DFT results

Crystal; Symmetry; Theory; Remark; Result; observed
CdAl2O4 (cadmium aluminate); R3m, No. 160; PBEsol; -; static εr 12.0; -
rhombohedral molybdenum disulphide; -; GFN1-xTB (tight binding); doubtful: it relaxed to a cell whose proportions differ from the given one's by over 8%; hole conductivity effective mass (directional harmonic mean) 0.992 m₀; MoS2 (2H, P63/mmc): hole mass = 0.8 m_e (in the basal plane, 20 K, ARPES)
ScCu4As2; P42/mnm, No. 136; optPBE-vdW; -; average volume per atom 15.2 Å3/atom; -
YAu4Hg2; I4/mmm; PET-OMAD-S (machine-learned potential); -; E_form -0.34 eV atom⁻¹; -